DFT results

formula, symmetry, functional, remark, result, experiment
LiNiO2, P-4m2, PET-OMat-S (machine-learned potential), without LO-TO splitting, highest Γ-point phonon frequency 653 cm^-1, "LiNiO2 (R-3m): highest zone-centre phonon 545 cm⁻¹ (powder, Raman scattering)"
Ge1 N8 Si3 Sn2, Pm, PBE0@PBE, -, calculated smallest valence-to-conduction band gap at the same k-point 3.864 eV, -